Formula & Symmetry & System & Method & Result & measured \\
\hline
Ti$_{2}$PtTe$_{4}$ & C2/m, monoclinic & - & r2SCAN+rVV10 & largest atomic magnetic moment 0.68 Bohr magnetons; saturation magnetic polarisation J$_{s}$ 0.00 T; magnitude of the spin polarization at the Fermi level 0.00 %; magnetic energy difference ΔE = E$_{other}$ − E$_{FM}$ (lowest-energy other order) -6 meV per magnetic atom & - \\
Pt$_{2}$HfMgSb$_{2}$ & R3m, rhombohedral & - & r2SCAN+rVV10 & net magnetic moment μ 0.00 μB per atom & - \\
ordered Hg$_{0.5}$Zn$_{0.5}$O & R$\bar{3}$m, rhombohedral & - & AFQMC on cohesion (against r2SCAN) & ΔE$_{coh}$ (AFQMC − DFT) -0.04 eV atom⁻¹ & - \\
VNbS$_{3}$ & P6$_{3}$22, hexagonal & - & r2SCAN+rVV10 & calculated density 4.70 g/cc; energy above the convex hull of competing phases 21 meV per atom; cohesion energy 5.54 eV atom⁻¹; DOS at the Fermi level 0.03 per eV per atom & - \\
PdAgGa2 & Pmc21 & - & r2SCAN meta-GGA & net magnetic moment μ 0.00 μB per atom & - \\
Fe7Co8Sn & R-3m & - & r2SCAN meta-GGA & calculated density 8.54 g/cc; energy above the convex hull of competing phases 27 meV per atom; cohesion energy 4.77 eV atom⁻¹; DOS at the Fermi level 0.25 per eV per atom & - \\
SnIn$_{2}$O$_{4}$ & P2$_{1}$2$_{1}$2$_{1}$, orthorhombic & - & r2SCAN+rVV10 & computed energy gap 1.80 eV & - \\
Ga$_{3}$La$_{5}$Ba & Pmc2$_{1}$, orthorhombic & - & r2SCAN meta-GGA & E$_{form}$ -0.46 eV atom⁻¹ & - \\
W$_{2}$AlLiN$_{4}$ & Pnnm, orthorhombic & - & r2SCAN meta-GGA & net magnetic moment μ 0.00 μB per atom & - \\
Ru$_{2}$FeMn & Ama2, orthorhombic & - & r2SCAN meta-GGA & shear modulus 104 GPa; Young's modulus E 264 GPa & - \\
alpha-tin monosulfide & Pnma, orthorhombic & - & HSE06 hybrid DFT & computed E$_{g}$^dir 1.48 eV; computed band-gap energy (incl. SOC) 1.16 eV & smallest direct gap 1.39 eV (alpha-SnS, orthorhombic Pnma, single crystal, 27 K, spectroscopic ellipsometry), band gap 1.05 eV (alpha-SnS, orthorhombic Pnma) \\
GaAuSiO$_{5}$ & P2$_{1}$/c, monoclinic & - & r2SCAN+rVV10 & E$_{form}$ -1.81 eV atom⁻¹ & - \\
MnF2 & P-6m2 & - & r2SCAN+U & E$_{form}$ -2.79 eV atom⁻¹ & MnF2 (P42/mnm): formation enthalpy -803 kJ/mol (298 K) \\
K5AgO2S & P4/mmm & (110) surface & r2SCAN+rVV10 & surface formation energy 0.46 J m-2 & - \\
Mo$_{2}$ThInN$_{5}$ & P3, trigonal & - & r2SCAN meta-GGA & E$_{form}$ -0.74 eV atom⁻¹ & - \\
WHfO$_{4}$ & Pmn2$_{1}$, orthorhombic & - & r2SCAN meta-GGA & cell volume per atom 11.8 Å³ per atom & - \\